Calculated properties

crystal & symmetry & system & theory & volume [Å³/atom] & experiment \\
\hline
fluorite-type CoSi2 & Fm-3m & +1.5% uniaxial strain along [001] & GFN1-xTB (tight binding) & 13.7 & unstrained CoSi2 (Fm-3m): volume = 12.87 Å³/atom (diffraction) \\